Q: What does PET-OMat-S (machine-learned potential) give for ordered GaAs0.6Sb0.4 (#160)?
A: The volume is 26.3 Å3/atom.

Task: estimate the PBEsol result for rock-salt TiC (Fm-3m) (at 2 GPa).
Answer: calculated energy gap 0.00 eV

Q: What does PBE give for Co3InSi6 (#166)?
A: The volume is 14.3 Å3/atom.

Q: What does r2SCAN give for diplatinum silicide (#194)?
A: The crystal density is 15.41 g/cm³, the mean nearest-neighbour distance is 2.492 Å, the a is 4.028 Å, the c-axis length is 6.414 Å and the average distance from the Pt site to its first coordination shell is 2.826 Å.
In the lab, Pt2Si (α, ZrH2 type, I4/mmm) shows a density of 15.196 g/cm³ (at 34 at.% Si, X-ray density).

Task: estimate the r2SCAN+SOC result for HfSn2 (P6222) (+1.2% biaxial strain in the (0001) plane).
Answer: volume 22.7 Å3/atom

Q: What does PBEsol give for TaN (P-62m) (-3% biaxial strain in the (0001) plane, other dimensions held)?
A: The DOS within ~0.2 eV of EF is 0.089 states/eV per atom, the strain-induced change in total energy is 54.25 meV per atom and the direction-averaged in-plane stress σip (positive for tension) is -26.75 GPa.

Task: estimate the PBEsol result for rubidium chloride (#221) (biaxially strained by +2.4% in the (110) plane).
Answer: wavenumber of the lowest-lying optical phonon at the Brillouin zone centre (negative if imaginary) 77.68 cm-1, mean clamped-ion dielectric constant 2.708 and direction-averaged n(0) 1.646
As measured, unstrained RbCl (Fm-3m) has an electronic permittivity of 2.19. As measured, unstrained RbCl (rocksalt, Fm-3m) has a refractive index of 1.49 (single crystal).

Q: What does MACE-MPA-0+D3(BJ) (machine-learned potential) give for ordered Hg0.5Zn0.5S (#186) (under uniaxial strain of +0.8% in the [11-20] direction)?
A: The strain-induced change in total energy is 0.244 meV per atom and the uniaxial stress σ (positive in tension) is 0.430 GPa.

Q: What does LDA give for CoCuIn2 (#123) (remark: not the ground state)?
A: The DOS within ~0.2 eV of EF is 0.505 states/eV per atom, the average Fermi velocity is 4.948 10⁵ m/s, the spin polarization near the Fermi level is -20.04 % and the largest local spin magnetic moment μ_spin is 0.538 μB.

Task: estimate the rev-vdW-DF2 result for VMoSe3Te (#156).
Answer: total magnetic moment per atom 0.14 μB/atom

Task: estimate the PBEsol result for MnCoP (#189).
Answer: total magnetic moment per atom 0.97 μB/atom
When MnCoP (Pnma) is measured, the net moment is 1.01 μB/atom (from the magnetisation).

Q: What does PBE+D3(BJ) give for Bi3SbTe6 (#160)?
A: The a is 4.358 Å, the c-axis length is 60.31 Å, the crystal density is 7.603 g/cm³, the mean nearest-neighbour distance is 3.084 Å, the minimum first-shell distance around Te is 3.019 Å and the maximum first-shell bond length around tellurium is 3.239 Å.

Q: What does HSE06 give for Ge2Sc2S2Te3 (#8) (P = 3 GPa)?
A: The calculated energy gap is 0.99 eV.

Task: estimate the optB88-vdW result for SrPbHf2O6 (#123) (at the lattice parameters of SrPbTi2O6) (remark: doubtful).
Answer: hole effective mass (harmonic mean over directions) 1.553 m_e

Task: estimate the optB88-vdW result for PtPdGe2 (#31) (P = 2.5 GPa).
Answer: calculated energy gap 0.00 eV

Q: What does EAM (force field) give for CoNi4Al5 (#123) (under uniaxial strain of +0.5% in the [100] direction)?
A: The strain-induced change in total energy is 0.085 meV per atom and the uniaxial stress σ (positive in tension) is 0.476 GPa.